Simulation summary

formula; symmetry; theory; bulk modulus (K) [GPa]; G-modulus [GPa]; E [GPa]; measured
rhombohedral iron(III) fluoride; -; r2SCAN+U; 24; 37; 73; bulk modulus 12 GPa (powder, high-pressure energy-dispersive X-ray diffraction)
beta-vanadium(V) oxide; -; r2SCAN+U; 48; 38; 90; V2O5 (Pmmn): bulk modulus 50 GPa
NbSn13; P4/m; r²SCAN; 59; 25; 65; -
defect chalcopyrite cadmium thioaluminate; -; r²SCAN; 44; 23; 59; bulk modulus 44.6 GPa (tetragonal)
NbMo3Re3; P-6m2; r2SCAN+rVV10; 303; 97; 264; -
YCI; C2/m; GGA-PBEsol; 21; 12; 31; bulk modulus 37 GPa (layered monoclinic C2/m, 300 K, neutron powder diffraction under pressure)
Li7LaGe2; R-3m; r2SCAN+rVV10; 28; 18; 44; -
Pt2AgAu; R-3m; r²SCAN; 195; 53; 146; -
cristobalite-type BPO4; I-4; r²SCAN; 64; 66; 148; bulk modulus 56 GPa (powder, high-pressure X-ray diffraction)
magnesium boron nitride; P6_3/m; r²SCAN; 142; 96; 235; -
ThPtAsN; P4/nmm; r²SCAN; 106; 29; 79; -
Ca5Pt3Au2; P4/mmm; r²SCAN; 66; 28; 74; -
Ti6PtGe; Pm-3; r²SCAN; 148; 72; 185; -
antimony(V) oxide; Cc; GGA-PBEsol; 31; 15; 39; -
Tl3AsS3; R3m; r2SCAN+rVV10; 26; 10; 26; -
YAgTe2; P-3m1; r2SCAN+rVV10; 55; 21; 57; -